Formula; Symmetry; System; Method; Result; experiment
AcGaN; R-3m; -; r2SCAN+rVV10; formation energy from the elements -1.09 eV/atom; -
orthorhombic Nb₂CaO₄; Pbcm, No. 57; -; r2SCANh; static dielectric constant ε_0 11.4; -
stannite-type copper magnesium tin sulfide; -; temperature: 300, mass of: S, mass: 103.3; Boltzmann equation in r2SCAN, with S's mass set to 103.3; "κ_l,avg (300 K, BTE, r2SCAN, mass of one element modified) 5.49 W/(m K); largest eigenvalue of κ_lat (r2SCAN, phonon BTE, T = 300 K, one element's mass altered) 5.86 W/(m K); lattice thermal conductivity along the least conductive direction at 300 K (BTE, r2SCAN, one element's atomic mass modified) 4.76 W/(m K); ratio of maximum to minimum directional lattice thermal conductivity at 300 K from the Boltzmann transport equation with r2SCAN and an altered atomic mass for one element 1.23; mean phonon thermal conductivity of the isotopically pure crystal at 300 K from the Boltzmann transport equation in r2SCAN, with the mass of one element altered 5.54 W/(m K); average phonon linewidth-to-frequency ratio at 300 K from the r2SCAN Boltzmann transport equation with the mass of one element modified 2.06 %"; -
Sc3Se4; Cmmm; (010) surface; DFT (r2SCAN); work function φ 4.19 eV; -
AlO(OH); Pmn21; -; DFT (r2SCAN); atomic volume 7.0 Å³ per atom; volume = 7.05 Å³/atom (diffraction)
monoclinic RhNi₃Si₄; P2₁/m, No. 11; -; DFT (r2SCAN); "RMS Fermi velocity v_F,rms 5.55 10⁵ m/s; unscreened plasma frequency along a 4.64 eV; ħω_p,b 4.54 eV; c-axis plasma frequency 2.47 eV"; -
orthorhombic ReP₃; Pnma, No. 62; -; DFT (r2SCAN); "energy separation to the next conduction band at the CBM 0.16 eV; minimum VB1–VB2 splitting over states near the VBM 0.00 eV; m_h* along the lightest direction 0.39 m₀; hole effective mass in the heaviest direction 0.84 m₀; splitting between the spin-up and spin-down valence band maxima 0.00 eV; energy separation between the highest and second-highest valence bands at the VBM k-point 0.06 eV"; -
zircon-type thorium orthosilicate; -; temperature: 300, mass of: Si, mass: 72.6; Boltzmann equation in r2SCAN, with Si's mass set to 72.6; "coherence fraction κ_C/(κ_P + κ_C) at 300 K from r2SCAN BTE calculations with one element's mass modified 2.00 %; four-phonon contribution to the total scattering rate of heat-carrying phonons at 300 K with one element's mass modified (BTE, r2SCAN) 4.0 %; κ-weighted median phonon MFP at 300 K with mass substitution on one element (Boltzmann transport, r2SCAN meta-GGA) 75.0 nm; κ_L along a at 300 K (BTE, r2SCAN, one element's mass modified) 13.32 W/(m K); κ_l,b (300 K, BTE, r2SCAN, mass substitution on one element) 13.32 W/(m K); r²SCAN Boltzmann transport lattice thermal conductivity κ_lat along c at 300 K with an artificial mass for one element 17.04 W/(m K)"; -
tetragonal ordered In₀.₅Al₀.₅Sb; P-4m2, No. 115; temperature: 300; Boltzmann equation in PBEsol; "average lattice thermal conductivity at 300 K from the Boltzmann transport equation (PBEsol) 13.15 W/(m K); lattice thermal conductivity along the least conductive direction at 300 K (BTE, PBEsol) 11.57 W/(m K); κ_L,max/κ_L,min at 300 K from the PBEsol phonon BTE 1.20; mean relative phonon linewidth at 300 K (BTE, PBEsol) 0.72 %; fraction of lattice thermal conductivity due to wave-like tunneling at 300 K from the Boltzmann transport equation with PBEsol 0.26 %"; -
monoclinic SnTi₃O₈; P2, No. 3; -; hybrid DFT (HSE06); calculated smallest direct band-gap energy E_g,dir 4.17 eV; -
tetragonal AlFe₅Mn₂; P4/mmm, No. 123; double counting: fixed, bands: r2scan, kelvin: 600, wavelength: 5000; r2SCAN+DMFT at 600 K with a fixed double counting, paramagnetic, from the conductivity under 0.5 eV; DMFT plasma frequency from the optical conductivity below 0.5 eV 4.93 eV; -
In3S4; Fd-3m; -; DFT (r2SCAN); "r2SCAN resistivity of a square wire of width 8 nm at 300 K, including any spin-orbit correction 165.5 μΩ-cm; Drude relaxation time at 300 K (r2SCAN, with any spin-orbit correction) 2.7 fs; resistivity due to phonon scattering at 77 K, calculated with Ziman's formula 27.90 μΩ-cm; ħω_p (r2SCAN, incl. any SOC correction) 3.55 eV; (1/ρ)(dρ/dT) of the phonon-limited resistivity at 300 K in r2SCAN with any SOC correction 0.352 % per K; maximum-to-minimum directional resistivity ratio from r2SCAN with any spin-orbit coupling correction 1.00"; -
tetragonal TaCu₂GdSr₂O₈; I4/mcm, No. 140; -; derived from displacements and Berry phases for the dielectric response (r2SCAN+U); lowest IR-active phonon frequency 55 1/cm; -
sulvanite-type copper tantalum selenide; -; -; hybrid DFT (HSE06); calculated band gap E_g 2.54 eV; band gap = 2.35 eV
rhombohedral Hf₄CN₃(01-18) surface; R-3m, No. 166; -; DFT (r2SCAN); surface energy per unit area 1.74 J/m2; -
orthorhombic Li₂GeTe₃(100) surface; Cmc2₁, No. 36; -; r2SCAN+rVV10; surface energy per unit area 0.28 J/m2; -